Computed values

BiMgBaF (space group P4/nmm, #129) / DFT-r2SCAN / calculated electronic band gap 1.38 eV; vs measured: band gap = 0.9 eV (LaOAgS-type (1111) tetragonal, powder, diffuse reflectance)
CuCo<sub>2</sub>Nb (space group P4/mmm, #123) / OFR2 / volume 11.9 Å3/atom
SnPbLa<sub>2</sub>O<sub>6</sub> (space group R-3, #148) / DFT-r2SCAN / volume 16.0 Å3/atom
D022 Ni<sub>3</sub>W / DFT-PBEsol / density of states N(E) averaged over approximately E<sub>F</sub> ± 0.2 eV 0.677 states/eV per atom / ⟨v<sub>F</sub>⟩ 3.131 10⁵ m/s / Hill shear modulus 111.6 GPa / E<sub>Hill</sub> 295.2 GPa / C<sub>11</sub> 365.9 GPa / C<sub>12</sub> 253.1 GPa
InNaTe<sub>2</sub> (space group P-4m2, #115) / DFT-r2SCAN / enthalpy of formation -0.73 eV atom⁻¹
B2 InPd / DFT (LDA) (remark: without LO-TO splitting) / highest Γ-point phonon frequency 148 cm-1
PtFeP (space group P4/nmm, #129) / SevenNet-l3i5 (machine-learned potential) / C<sub>44</sub> 22.35 GPa / Voigt-Reuss-Hill Poisson ratio ν<sub>VRH</sub> 0.426 / longitudinal acoustic velocity (polycrystalline average) 4.954 km s⁻¹ / aggregate shear-wave velocity V<sub>S</sub> 1.777 km s⁻¹ / Θ<sub>D</sub> (elastic) 256.6 K
CuIr<sub>2</sub>Ag (space group P4/mmm, #123) / PET-OMat-S (machine-learned potential) (remark: without LO-TO splitting) / highest Γ-point phonon frequency 233 cm-1
Cu2NbAs2 (space group P-3m1) / DFT-r2SCAN / softest optical mode frequency at q = 0 (negative if unstable) 95.35 cm-1
MoHfN (space group P4/nmm, #129) / optB88-vdW / density of states N(E) averaged over approximately E<sub>F</sub> ± 0.2 eV 0.384 states/eV per atom
HfZrSn2O8 (space group C2) / AK13 / mean electronic dielectric constant ε<sub>∞</sub> 4.468 / long-wavelength index of refraction (isotropic average) 2.114
AlNaSe<sub>2</sub> (space group C2, #5) / DFT-r2SCAN / lattice constant a 6.006 Å / length of lattice vector b 14.17 Å / lattice parameter c 6.938 Å / density 2.339 g/cc / mean NN distance 2.530 Å / lattice angle β of the conventional cell 90.21 degrees
Zn<sub>2</sub>PdLaCa (space group Imm2, #44), -1.2% biaxial strain parallel to (100) / DFT-PBEsol (remark: without LO-TO splitting) / highest Γ-point phonon frequency 246 cm-1
Al<sub>2</sub>Mg<sub>6</sub>Sr (space group P4/mmm, #123) / PET-OMat-S (machine-learned potential) / bulk elastic modulus 36 GPa
GaAl<sub>5</sub>P<sub>3</sub>Bi<sub>3</sub> (space group Pmm2, #25) / DFT (LDA) / calculated electronic band gap 0.00 eV
Cd6Ga2N (space group Fm-3m) / r2SCAN-L / density of states N(E) averaged over approximately E<sub>F</sub> ± 0.2 eV 0.369 states/eV per atom